Calculated properties

[r2SCAN] TaVCN in Imm2: V/N = 10.0 A^3/atom
[r2SCAN] CdMgO2 in #166, +1% biaxial strain in the (0001) plane: V/N = 11.4 A^3/atom
[r2SCAN] AlInSb2 in #156: V/N = 32.3 A^3/atom
[r2SCAN] MgAs2O6 in #162, -2.4% uniaxial strain along [11-20]: V/N = 9.9 A^3/atom
[PET-OMAD-S (machine-learned potential)] NbSi2 in #63: V/N = 14.6 A^3/atom; vs observed: NbSi2 (P6222): volume 14.60 Å³/atom (diffraction)
[r2SCAN] TiAgZnIn in P4mm: V/N = 17.3 A^3/atom
[GFN1-xTB (tight binding)] Al2InP3 in #119, +1% uniaxial strain along [001]: V/N = 23.1 A^3/atom
[MACE-MPA-0 (machine-learned potential)] Ti3Fe3Ir3In2Ga in Imm2: V/N = 14.8 A^3/atom